GFN1-xTB (tight binding) predicts that Al2AsP (P4/mmm) (1 + 1 superlattice) has a bulk modulus B of 89 GPa.

LDA (VWN) predicts that orthorhombic Co1 Fe1 Ni1 Pd1 (No. 47) has a DOS within ~0.4 eV of EF of 0.888 states/eV per atom, a spin polarization near the Fermi level of -48.62 % and a largest on-site spin moment of 2.823 μ_B.

PBE+D3(BJ) gives a nanosheet of Hf1 S1 Te1 (double layer, interlayer rotation 180°, Te–Te eclipsed across the interface) a unit cell dimension a of 3.745 angstrom, an average nearest-neighbour interatomic distance of 2.649 angstrom, a distance between the outermost atomic planes of 9.554 angstrom and a vertical separation of the two layer centers of 6.327 angstrom.

PBE predicts that YAl2SiGe (P3m1) (1 + 1 superlattice) has a DOS within ~0.4 eV of EF of 0.303 states/eV per atom.

r2SCAN predicts that a nanosheet of S2 Zr1 (double layer, interlayer rotation 180°, S–S eclipsed across the interface) has an electron affinity of 5.4 eV.

Measurements on CaMg2Bi2 (P-3m1) find a hole mass of 0.46 m_e (single crystal, density-of-states mass from room-temperature Seebeck and Hall data). r2SCAN gives CaMg2Bi2 (P-3m1) a directional harmonic mean hole mass ⟨1/mh*⟩⁻¹ of 0.148 mₑ.

PET-MAD-S 1.6 (machine-learned potential) predicts that tetragonal Hf1 O4 Zr1 (No. 119) (superlattice with 1/1 periodicity) has a V/N of 14 Å³ per atom.

LDA gives a nanosheet of Se1 Te1 V1 (double layer, 180° relative rotation, Se facing a hollow of the other layer) (remark: doubtful) a DOS within ~0.2 eV of EF of 0.800 states/eV per atom and a spin polarization near the Fermi level of -6.36 %.

In the lab, Co1 Mn1 Si1 (Pnma) shows an ordered moment of 2.2 μB (powder, for Mn, neutron diffraction). r2SCAN predicts that hexagonal Co1 Mn1 Si1 (No. 194) has a DOS within ~0.4 eV of EF of 0.646 states/eV per atom, a spin polarization near the Fermi level of -18.50 % and a largest on-site spin moment of 2.788 μ_B.

MACE-MPA-0 (machine-learned potential) predicts that tetragonal Fe1 Ni1 Pd1 Pt1 (No. 123) (superlattice with 1/1 periodicity) has a bulk modulus B of 199 GPa.

PBEsol gives trigonal Al1 As2 Ga1 (No. 156) (superlattice with 2/2 periodicity) a ρ_calc of 4.452 g cm⁻³, an average nearest-neighbour interatomic distance of 2.460 angstrom, a unit cell dimension a of 4.012 angstrom, a c of 13.20 angstrom, an average distance d_avg from Ga to the 4 nearest atoms of 2.465 angstrom and an average distance d_avg from Al to the 4 nearest atoms of 2.461 angstrom.

rev-vdW-DF2 predicts that a nanosheet of Br2 Pb1 (bilayer, 0° twist, Br atop Pb) has a unit cell dimension a of 4.405 angstrom, an average nearest-neighbour interatomic distance of 3.057 angstrom, a distance between the outermost atomic planes of 9.808 angstrom and a vertical separation of the two layer centers of 6.413 angstrom.

WC predicts that a sheet of MoS2 has an electron affinity of 4.2 eV.

PBEsol gives monoclinic I1 Mg1 P1 Zn1 (No. 6) (superlattice with 1/1 periodicity) a V/N of 27 Å³ per atom.

PBEsol gives cubic C1 Ru3 Zr1 (No. 221) (remark: doubtful: it includes the strain energy of another functional's geometry) an E_form of -0.4 eV per atom.

PBE+D3(BJ) predicts that monoclinic Al1 Se4 V1 (No. 10) has an average distance d_avg from Se to the 3 nearest atoms of 2.504 angstrom.

PET-OMat-S (machine-learned potential) gives orthorhombic Br1 Cl1 Cs1 I1 Sn1 (No. 47) (superlattice with 1/1 periodicity) a bulk modulus B of 19 GPa.

PBE+D3(BJ) predicts that CuAlO2 (P3m1) (remark: doubtful: it includes the strain energy of another functional's geometry) has an E_form of -1.6 eV per atom.

PBE+D3(BJ) gives a nanosheet of Br1 N1 Zr1 (double layer, interlayer rotation 180°, Br–Br eclipsed across the interface) an interlayer binding energy of the bilayer of 0.232 J m-2.

PBE gives hexagonal Ag1 Au1 Ba2 Bi2 (No. 187) (superlattice with 1/1 periodicity) a ρ_calc of 8.100 g cm⁻³, an average nearest-neighbour interatomic distance of 3.163 angstrom, a unit cell dimension a of 4.992 angstrom, a c of 9.474 angstrom, an average distance d_avg from Ag to the 3 nearest atoms of 2.882 angstrom and an average distance d_avg from Au to the 3 nearest atoms of 2.882 angstrom.

MACE-MPA-0 (machine-learned potential) predicts that trigonal As1 Mn2 Sb1 (No. 164) (superlattice with 4/4 periodicity) has a V/N of 18 Å³ per atom.

MACE-MPA-0 (machine-learned potential) gives trigonal Al2 As2 Ga1 N2 Sb1 (No. 156) (superlattice with 1/1 periodicity) a V/N of 19 Å³ per atom.

In the lab, Mg3 P2 (Ia-3) shows a density of 2.02 g/cm³. PBEsol gives trigonal Mg3 P2 (No. 164) a ρ_calc of 2.332 g cm⁻³, an average nearest-neighbour interatomic distance of 2.579 angstrom, a unit cell dimension a of 4.137 angstrom, a c of 6.481 angstrom and an average distance d_avg from P to the 7 nearest atoms of 2.671 angstrom.

PBE predicts that SnGeTeSe (Cm) (2 + 2 superlattice) has an average distance d_avg from Te to the 3 nearest atoms of 3.032 angstrom and an average distance d_avg from Se to the 3 nearest atoms of 2.742 angstrom.